First-principles data

We ran LDA on trigonal YInN<sub>2</sub> (space group P-3m1) and found that its calculated direct band gap is 0.954 eV.
We ran GW (G₀W₀@PBE) on ZnTe and found that its calculated direct band gap is 2.269 eV. As measured, it has a band gap of 2.26 eV (298 K).
We ran rSCAN on rhombohedral MnPSe<sub>3</sub> (space group R-3) (under an applied pressure of 8 GPa) and found that its calculated direct band gap is 0.947 eV. Experiment gives MnPSe3 (rhombohedral van der Waals layered, R-3) at ambient pressure a band gap of 2.27 eV (optical absorption).
When NaLiS2 (space group P3m1) (+1% biaxial strain in the (0001) plane) is calculated with HSE06@PBE, the calculated direct band gap is 2.334 eV.
When orthorhombic Ge<sub>3</sub>Si<sub>5</sub> (space group Pmm2) (ε<sub>biax</sub> = +3% in the (001) plane, all other strains zero) is calculated with revPBE, the calculated direct band gap is 0.449 eV.
When HfZrO4 (space group P-4m2) is calculated with GW (G₀W₀@PBE), the calculated direct band gap is 5.942 eV.
We ran GGA-PBEsol on tetragonal TiZrO<sub>4</sub> (space group P-4m2) and found that its calculated direct band gap is 2.418 eV. Experimentally, TiZrO4 (alloy, Pbcn) has a band gap of 3.65 eV (diffuse reflectance at room temperature).
We ran PBE0 on tetragonal Rb<sub>3</sub>K<sub>3</sub>Ag<sub>2</sub>O<sub>2</sub> (space group P4mm) and found that its calculated direct band gap is 1.708 eV.
We ran HSE06@PBE on tetragonal InGaN<sub>2</sub> (space group P-4m2) (+1.8% shear deformation between [110] and [001]) and found that its calculated direct band gap is 1.332 eV. Experiment gives In0.5Ga0.5N (alloy, wurtzite, P63mc) a band gap of 1.75 eV (film, 295 K, optical absorption).
When cubic SiGe<sub>3</sub>C<sub>4</sub> (space group P-43m) (+2% [001] uniaxial strain) is calculated with PBE0@PBE, the calculated direct band gap is 2.998 eV.
We ran r²SCAN on orthorhombic InAl<sub>2</sub>P<sub>3</sub> (space group Imm2) and found that its calculated direct band gap is 1.965 eV.
When double perovskite Cs2InBiBr6 (space group Fm-3m) is calculated with r²SCAN, the calculated direct band gap is 0.822 eV.
When hexagonal WMoSe<sub>2</sub>Te<sub>2</sub> (space group P-6m2) (ε<sub>biax</sub> = +2.4% in the (0001) plane, all other strains zero) is calculated with PBEsol0, the calculated direct band gap is 1.695 eV.
We ran GGA-PBEsol on tetragonal KLaZrTiO<sub>6</sub> (space group I-4) (ε<sub>biax</sub> = +1.5% in the (001) plane) and found that its calculated direct band gap is 2.537 eV.
We ran HSE06@PBE on trigonal ZrGeSi<sub>2</sub>O<sub>8</sub> (space group P3) (under an applied pressure of 8 GPa) and found that its calculated direct band gap is 6.636 eV.
We ran PBE0+D3(BJ)-ATM on KMgScN2 (space group P-4m2) (+0.8% uniaxial strain along [001]) and found that its calculated direct band gap is 4.161 eV.
When cubic BAs (space group F-43m) (+2.25% shear strain between [001] and [110]) is calculated with GGA-PBEsol, the calculated direct band gap is 2.951 eV. Experiment gives unstrained BAs (F-43m) a smallest direct gap of 4.12 eV (298 K, ellipsometry).
We ran GGA-PBEsol on HfSiO4 (space group P-4m2) and found that its calculated direct band gap is 2.360 eV.
When a 2D sheet of BSb is calculated with PBEsol0, the calculated direct band gap is 1.092 eV.
We ran HSE on rhombohedral LaGaO<sub>3</sub> (space group R-3c) (in the unit cell of GdGaO<sub>3</sub>) and found that its calculated direct band gap is 5.675 eV. Experiment gives unstrained LaGaO3 (Pnma) a band gap of 4.4 eV.
When tetragonal ZrO<sub>2</sub> (space group P4<sub>2</sub>/nmc) (ε<sub>biax</sub> = -2.4% in the (110) plane) is calculated with HSE06@PBE, the calculated direct band gap is 5.983 eV. Experimentally, ZrO2 (tetragonal, P42/nmc) has a smallest direct gap of 5.87 eV (film, nanostructure, 5 nm layers in Al2O3 nanolaminate, Al2O3 absorption subtracted, optical transmission and reflection).
When monoclinic ScLuAl<sub>2</sub>O<sub>6</sub> (space group P2<sub>1</sub>/c) (under an applied pressure of 12 GPa) is calculated with HSE, the calculated direct band gap is 4.921 eV.
When rhombohedral PbBi<sub>2</sub>TiO<sub>6</sub> (space group R3) (ε<sub>biax</sub> = +2% in the (0001) plane) is calculated with GGA-PBEsol, the calculated direct band gap is 2.301 eV.
When rhombohedral LaSc<sub>2</sub>BiO<sub>6</sub> (space group R32) is calculated with r²SCAN, the calculated direct band gap is 2.249 eV.